formula; symmetry; system; method; atomic volume [Å^3/atom]; experiment
monoclinic GeLa18Mn8Sb36; C2; -; r²SCAN; 30; -
wollastonite (CaO3Si); P-1; -; r²SCAN; 13; volume = 13.26 Å³/atom (diffraction)
hexagonal BaO4Sn3; P-62c; -; r2SCANh; 19; -
monoclinic Cu8MgO16Sr7; C2/m; -; HSEsol; 12; -
orthorhombic GaTi3Zn2; Cmmm; -; r²SCAN; 15; -
Ag2GeS3; Cmc21; -; HSE06+D3; 22; volume = 22.06 Å³/atom (diffraction)
SnNb(PO4)3; R3c; -; r2SCANh; 14; -
monoclinic CdCu2S3SiTe; Cm; -; HSE; 21; -
tetragonal GeHfSe; P4/nmm; -; r2SCAN+rVV10; 19; volume = 18.61 Å³/atom (diffraction)
trigonal Li3Rh2Zn4; P-3m1; -; r²SCAN; 13; -
tetragonal Bi3O2Te3; I4/mmm; -; r2SCAN+rVV10; 26; -
Ti16C8BiAs7; P-6m2; -; r²SCAN; 14; -
rhombohedral SSb2Se2; R-3m; -; HSE06+D3; 25; -
triclinic Mg3Al4Ir(HPO4)4(PO4)4·8H2O; P1; -; r²SCAN; 10; -
Ca8Ti15SiO40; Cm; -; r2SCANh; 13; -
orthorhombic CdCoZr; Cmcm; -; r²SCAN; 18; -
Cr3S4-type Co3Se4; -; -; r²SCAN; 17; volume = 16.29 Å³/atom (diffraction)
rhombohedral C8Mg7O24Pb; R-3; nonmagnetic calculation; r2SCAN+U; 10; -
ScHf5N5; C2/m; -; r²SCAN; 13; -
monoclinic ScSe2; C2/m; -; r²SCAN; 23; -
HfIrSi; Pnma; -; r²SCAN; 16; -
Ca4ZnO5; I4; -; r2SCAN+rVV10; 13; -
trigonal Cd5SeTe4; P3m1; -; r²SCAN; 34; -
cubic AgIrLu2; Fm-3m; -; r2SCAN+rVV10; 20; -